Experiment gives ZnS0.4Se0.6 (alloy, F-43m) a band gap of 2.83 eV (film, optical transmittance). We ran r2SCAN50 on Zn5S2Se3 (Imm2) and found that its calculated lowest direct bandgap is 5.283 eV.
When BiInO3 (R-3) is calculated with PBEsol, the one-third of the trace of the high-frequency dielectric tensor is 6.364, the isotropically averaged refractive index n(λ → ∞) is 2.523 and the extraordinary minus ordinary refractive index is -0.076.
When cesium azide (P4/mmm, #123) is calculated with HSE06+BSE, the binding energy E_bind of the lowest momentum-direct exciton is 2.804 eV and the E_opt (first bright exciton) is 4.316 eV.
When Hf2ZrS3Se3 (P3m1, #156) is calculated with HSE06+D3, the calculated lowest direct bandgap is 1.701 eV.
We ran optB88-vdW on InAl2N3 (indium aluminum nitride) (P-3m1, #164) (+0.8% [11-20] uniaxial strain) and found that its average volume per atom is 9.9 Å3/atom.
When K5H4F (C2/m, #12) is calculated with AK13, the calculated bandgap is 7.55 eV.
When KSr2SbO (P4/mmm, #123) is calculated with r2SCAN, the average volume per atom is 27.1 Å3/atom.
When HfSn3O8 (hafnium tin oxide) (P-4m2, #115) (-1% [001] uniaxial strain) is calculated with SevenNet-l3i5+D3(BJ) (machine-learned potential), the average volume per atom is 13.9 Å3/atom.
In the lab, unstrained ZrS3 (monoclinic ZrS3 type, P21/m) shows a highest zone-centre phonon of 527 cm⁻¹ (Raman spectroscopy). We ran PET-OMat-S+D3(BJ) (machine-learned potential) on zirconium trisulfide (P21/m, #11) (-3% [010] uniaxial strain) (remark: without LO-TO splitting) and found that its highest optical phonon frequency at Γ is 513 cm^-1.
We ran HSE06+D3 on GeIBr2 (C2/m, #12) (external pressure of 4 GPa) and found that its d_max from I to its first coordination shell is 2.463 angstrom and its volume strain ε_V is -27.23 %.
When the Ba-Pt-Pb compound BaPtPb3 (I4mm, #107) is calculated with PBEsol, the K_0 is 57 GPa.
When CdZn2SSe2 (Cm, #8) (uniaxially strained by +3% along [100], zero transverse strain) is calculated with PBEsol (remark: without LO-TO splitting), the highest optical phonon frequency at Γ is 280 cm^-1.
When diindium pentatelluride (C2/m, #12) (+2.25% [010] uniaxial strain) is calculated with r2SCAN+D3(BJ), the lowest optical phonon frequency at Γ (imaginary shown as negative) is 18.77 cm^-1.
When CuCNSe (R3m, #160) is calculated with PET-OMat-S+D3(BJ) (machine-learned potential), the elastic modulus C44 is 6.65 GPa, the Poisson's ratio (Voigt–Reuss–Hill average) is 0.374, the longitudinal wave speed c_L in a polycrystal is 4.308 km/s, the polycrystalline shear wave velocity is 1.932 km/s and the Debye temperature from elastic constants is 242.0 K.
We ran r2SCAN on GaAl2P3 (Imm2) (remark: without LO-TO splitting) and found that its highest optical phonon frequency at Γ is 447 cm^-1.
We ran HSE06 on CaCr2As2 (calcium chromium arsenide) (P-3m1, #164) (remark: not the ground state) and found that its lowest optical phonon frequency at Γ (imaginary shown as negative) is 104.5 cm^-1.
When La3CoSb (Pm-3m) is calculated with HSE06, the enthalpy of formation is -0.48 eV per atom.
When SnSi3Ge6 (Cm, #8) (under +2.25% shear between [010] and [100]) is calculated with SevenNet-0 (machine-learned potential), the total energy per atom referenced to zero strain is 0.735 meV/atom and the τ is 0.442 GPa.
We ran PBEsol on Cs2MoF5 (cesium molybdenum fluoride) (P4/mmm, #123) (biaxially strained by -0.75% in the (001) plane) (remark: not the ground state) and found that its lowest optical phonon frequency at Γ (imaginary shown as negative) is 43.47 cm^-1.
We ran r2SCAN+SOC on LaPtSi (lanthanum platinum silicide) (I41md, #109) (biaxially strained by -0.5% in the (001) plane) and found that its average volume per atom is 22.0 Å3/atom.
In experiments on RhIn (Pm-3m), the volume is 16.32 Å³/atom (diffraction). We ran optB88-vdW on CsCl-type RhIn (Pm-3m, #221) and found that its average volume per atom is 17.2 Å3/atom.
When Hg2SiS4 (I-4, #82) is calculated with PBEsol+D3(BJ), the harmonic mean of the directional hole effective masses is 0.941 m0.
We ran PBEsol on Ba3GeS5 (P-43m, #215) and found that its electron effective mass m* is 0.66 m0.
We ran PBEsol on B4N2PAs (P3m1) and found that its DOS within ~0.2 eV of E_F is 0.087 states/eV per atom, its arithmetic mean of the Voigt and Reuss shear moduli is 147.4 GPa, its polycrystalline Young's modulus (Hill) is 356.5 GPa, its elastic modulus C11 is 365.1 GPa, its elastic modulus C12 is 119.2 GPa and its elastic modulus C13 is 70.43 GPa.
When Sr2GaPO6 (Fm-3m) is calculated with PBEsol, the arithmetic mean of the Voigt and Reuss shear moduli is 122.0 GPa, the polycrystalline Young's modulus (Hill) is 301.1 GPa, the Poisson's ratio (Voigt–Reuss–Hill average) is 0.234, the longitudinal wave speed c_L in a polycrystal is 7.673 km/s and the polycrystalline shear wave velocity is 4.519 km/s.
We ran r2SCAN on Ti3Ni2PdGe3 (titanium nickel palladium germanide) (Amm2, #38) and found that its avg. distance from Ni to its 4 NNs is 2.388 angstrom.
When Ag2HgGeSe3Te (Cm) (at 2 GPa) is calculated with HSE12, the calculated lowest direct bandgap is 0.801 eV.
When lutetium(III) selenide (C2/m, #12) is calculated with r2SCAN, the K_0 is 48 GPa.
We ran DD-PBE0 on the Li-Zr-Ir-Sn compound LiZrIrSn (F-43m, #216) and found that its calculated bandgap is 1.83 eV.
We ran r2SCAN on Mo3WO12 (molybdenum tungsten oxide) (P1, #1) (biaxially strained by +1.5% in the (001) plane) and found that its total energy per atom referenced to zero strain is 1.260 meV/atom and its avg. in-plane stress (+ = tension) is 0.904 GPa.
We ran WC on Lu2TiO5 (lutetium titanium oxide) (C2/c, #15) (remark: doubtful: it includes the strain energy of another functional's geometry) and found that its enthalpy of formation is -3.51 eV per atom.
We ran HSE06 on Si2CGe (Fmm2, #42) (-0.8% [001] uniaxial strain) and found that its lowest optical phonon frequency at Γ (imaginary shown as negative) is 161.1 cm^-1.